First-principles data

HfTiSn2O8 in P3m1 was studied in DFT-HSE06 (remark: doubtful: it includes the strain energy of another functional's geometry), where its energy of mixing from HfTi3O8 and HfSn3O8 in the P3m1 structure equals -18.80 meV/atom.
As measured, BN (P-6m2) has an optical gap of 6.15 eV (nanostructure, 1 layer, 4 K, deep-UV reflectance contrast). Within DFT-HSE06, an atomically thin sheet of boron nitride in No. 187 (3 layers) is found to have a calculated band gap of 5.78 eV.
A neutral H-site vacancy in a sheet of lithium hydroxide (24-atom cell) was studied in PBE+D3(BJ), where its net spin moment of the cell equals 1 μB and its largest spin moment on one atom equals 0.946 μB.
Experimentally, Mg0.5Zn0.5O (alloy, P63mc) has a band gap of 4.5 eV (film). Within GW (G₀W₀@PBEsol), ordered Mg0.5Zn0.5O in No. 65 is found to have a calculated band gap of 3.71 eV.
Within DFT-PBE, P substituting for Si in diamond cubic Si in Fd-3m (1 in 54) is found to have a lattice constant a of 5.461 Å, a mean distance from the doped site to its 4 nearest neighbours of 2.368 Å and a change in volume per atom of -0.478 %.
A (11-20)-oriented surface of RuPt in No. 187 (5.5 Å film) was studied in DFT-PBEsol, where its density of states within about 0.2 eV of the Fermi level equals 1.684 states/eV per atom.
Li2BiSbO6 in No. 146 was studied in DFT-PBE (remark: doubtful), where its hole mass (harmonic mean over directions) equals 3.554 m_e.
An atomically thin sheet of ReMoS2Se2 in No. 12 (2 layers) was studied in WC, where its density of states within about 0.2 eV of the Fermi level equals 0.398 states/eV per atom.
Within DFT-HSE06, a (010)-oriented film of YScInN3 (about 7 Å thick (on the ordered crystal's own axes), with Ga for the outermost Y) is found to have a calculated band gap of 1.29 eV.
Within DFT-PBEsol, a neutral O-site vacancy (site 1 of 2) in silicon dioxide in No. 182 (36-atom cell) is found to have a mean outward shift of the defect site's first shell of neighbours of -0.315 Å and a largest shift of a host atom of 0.633 Å.
As measured, SrTe (Fm-3m) has an electron affinity of 2.4 eV (temperature dependence of conductivity and thermionic emission). The (110) surface of rock-salt SrTe in Fm-3m (14.0 Å film) was studied in DFT-PBE, where its electron affinity equals 2.65 eV.
Nb substituting for Ta in TiTaAl6 in P4/mmm (1 in 4) was studied in LAK, where its density of states within about 0.4 eV of the Fermi level equals 0.283 states/eV per atom.
A Nb dopant on a Ti site in TiZrCN in No. 123 (1 in 8) was studied in DFT-r2SCAN, where its density of states within about 0.4 eV of the Fermi level equals 0.323 states/eV per atom.
Hf4Tl3 in No. 191 was studied in DFT (LDA), where its density of states within about 0.4 eV of the Fermi level equals 0.384 states/eV per atom.
Neutral F in an interstitial position in orthorhombic BTO (30-atom cell) was studied in DFT-PBE, where its net spin moment of the cell equals 1 μB and its largest spin moment on one atom equals 0.415 μB.
The (11-20) surface of InBP2 in R3m (7.3 Å film) was studied in optB86b-vdW, where its electron affinity equals 4.53 eV.